We ran r²SCAN on MgPt3Ga3 in R-3 and found that its plasma energy ħω_p (r2SCAN) is 3.47 eV, its ρ(300 K) for 8 nm × 8 nm wire from r2SCAN is 51.6 uOhm cm, its r2SCAN electron-phonon resistivity at 77 K in the Ziman approximation is 5.02 uOhm cm, its Drude momentum relaxation time at room temperature calculated with r²SCAN is 14.9 fs, its phonon-limited TCR at room temperature is 0.354 % per K and its resistivity ratio of the least conductive to the most conductive direction at the r2SCAN level is 1.29.
We ran r²SCAN on FeCo6Al5 in P-3m1 and found that its D_calc is 6.62 g/cm3, its decomposition energy (negative if stable) is 20 meV per atom, its cohesive energy per atom is 4.72 eV/atom and its DOS(E_F) is 0.35 per eV per atom.
When ZrSnO4 in Cmmm is calculated with r2SCAN, harmonic, the highest frequency in the r²SCAN phonon dispersion is 770 1/cm, the lowest r2SCAN phonon frequency at zone-boundary points q = G/2 (negative if imaginary) is 69 1/cm, the r2SCAN first phonon gap ω_top/ω_bottom (no gap = 1) is 1 and the r2SCAN harmonic volumetric specific heat at 298 K is 2.507 MJ/(m³·K).
When ordered Mg0.5Cd0.5Se in Pna2_1 (carriers: electrons) is calculated with a model fitted to full electron-phonon transport (PBEsol, on bands fitted to HSE06's), the n-type PF_max (averaged over directions, model fitted to full electron-phonon matrix elements) is 4.1 μW/(cm K²).
We ran optB86b-vdW on AgSbTe2 in R-3m and found that its volume per atom is 27.9 A^3/atom. In the lab, AgSbTe2 (P4/mmm) shows a volume of 27.91 Å³/atom (293 K, diffraction).
When a (001) slab of ordered Mg0.5Zn0.5Te in P-4m2 is calculated with r²SCAN, the specific surface energy is 0.37 J/m2.
When CuAu-I In0.5Al0.5As is calculated with r2SCAN+rVV10 with the gap of HSE06, with independent particles, the film extinction coefficient at 365 nm is 1.34 and the film RI at 365 nm is 3.76.
We ran r²SCAN on rock-salt ZrC and found that its line resistivity at 8 nm linewidth and 300 K (square cross-section, r2SCAN with any spin-orbit coupling correction) is 46.4 uOhm cm, its electron Drude lifetime τ_D at room temperature from r2SCAN, with spin–orbit correction if any is 25.9 fs, its phonon-limited resistivity at 77 K from the Ziman formula (r2SCAN, including any spin-orbit correction) is 0.92 uOhm cm, its Drude plasma frequency from r2SCAN, SOC-corrected where applicable is 3.22 eV, its phonon-limited TCR at room temperature is 0.504 % per K and its ρ_max/ρ_min over directions (r2SCAN, SOC-corrected where applicable) is 1.00.
When Ta2Ge in I4/mcm (spin-unpolarized) is calculated with r²SCAN, the D_calc is 14.37 g/cm3, the cohesive energy per atom is 6.93 eV/atom and the DOS(E_F) is 0.585 per eV per atom.
When Sr3TaAs3O in Pnma is calculated with r²SCAN (remark: without LO-TO splitting), the highest phonon wavenumber at q = 0 (without LO–TO splitting) is 674 1/cm.
We ran r²SCAN on CeCr2Si2C in P4/mmm and found that its volume per atom is 14.3 A^3/atom. Experiment gives CeCr2Si2C (P4/mmm) a volume of 14.20 Å³/atom (diffraction).
When Zn2Fe7O12 in I4_1/amd is calculated with r2SCAN+U, the volume per atom is 10.8 A^3/atom.